{"formula": "cubic perovskite FeKF3", "xc": "LDA", "mean atomic volume [Å3/atom]": 13, "lab value": "volume 13.98 Å³/atom (diffraction)"}
{"formula": "SO2", "sg": "P41212", "xc": "r²SCAN+D3(BJ)", "hole conductivity effective mass (directional harmonic mean) [m0]": 2.265}
{"formula": "ordered Hf0.5Zr0.5SnSe4", "case": "freestanding sheet, +1.2% uniaxial strain along a shortest lattice vector", "xc": "PET-OMat-S (machine-learned potential)", "ΔE vs. the undeformed cell [meV/atom]": 1.128, "σ2D (uniaxial, tensile positive) [N/m]": 0.671}
{"formula": "Sn2CS2", "sg": "I4/mmm", "xc": "PBE", "calculated E_gap [eV]": 0.0}
{"formula": "ordered Sn0.625Si0.375", "sg": "Cm", "xc": "AM05", "mean atomic volume [Å3/atom]": 29}
{"formula": "B2 HgMn", "xc": "MS2", "remark": "not the ground state", "D(E) averaged from about 0.2 eV below to about 0.2 eV above EF [states/eV per atom]": 0.476, "Fermi-surface average of vF [10⁵ m/s]": 7.216, "spin polarization near the Fermi level [%]": -42.59, "maximum atom-resolved spin moment [μB]": 3.994, "lab value": "ordered moment 3.7 μB (powder, for Mn, neutron diffraction)"}
{"formula": "full-Heusler Co2FeGe", "xc": "PBEsol", "mean atomic volume [Å3/atom]": 11}
{"formula": "ordered Hg0.375Zn0.625Se", "sg": "Pm", "case": "+2% biaxial strain in the (001) plane, other dimensions held", "xc": "Stillinger-Weber (force field)", "ΔE vs. the undeformed cell [meV/atom]": 9.083, "mean in-plane stress σ∥ (positive = tensile) [GPa]": 2.859}
{"formula": "B3 HfN", "xc": "LDA", "formation energy per atom [eV atom⁻¹]": -1.8, "lab value": "HfN (Fm-3m): formation enthalpy -1.94 eV/atom (298 K)"}
{"formula": "IrPtGeSi", "sg": "Pmn21", "case": "-2% uniaxial strain along [010]", "xc": "CHGNet 0.3.0 (machine-learned potential)", "mean atomic volume [Å3/atom]": 16}
{"formula": "ZrTiTaN3 (zirconium titanium tantalum nitride)", "sg": "P3m1", "xc": "PET-OMat-S (machine-learned potential)", "GH [GPa]": 124.0, "VRH Young's modulus [GPa]": 323.6, "second-order elastic constant C11 [GPa]": 423.4, "second-order elastic constant C12 [GPa]": 176.2, "second-order elastic constant C13 [GPa]": 223.1, "second-order elastic constant C33 [GPa]": 395.1}
{"formula": "NiTe", "case": "sheet, +3.6% biaxial strain in its plane", "xc": "RPBE", "D(E) averaged from about 0.2 eV below to about 0.2 eV above EF [states/eV per atom]": 0.936}
{"formula": "γ-InSe", "xc": "GLLB-SC", "conduction-band effective mass [m0]": 0.10, "lab value": "electron mass 0.081 m_e (layered, along c, cyclotron resonance)"}
{"formula": "β-AlGaO3", "case": "+1.8% shear strain between [010] and [001]", "xc": "HSE06@PBE", "calculated smallest direct gap [eV]": 5.367, "lab value": "AlGaO3 (alloy, R-3c): band gap 6.45 eV (film, XPS energy-loss onset)"}
{"formula": "Na2ZnHfO4", "sg": "C2/m", "case": "+3.6% shear strain between [010] and [100]", "xc": "PBE0", "calculated E_gap [eV]": 5.4}
{"formula": "PtPdAuCd", "sg": "P2/m", "xc": "PET-OMat-S (machine-learned potential)", "remark": "without LO-TO splitting", "ω_max(Γ) [cm^-1]": 183}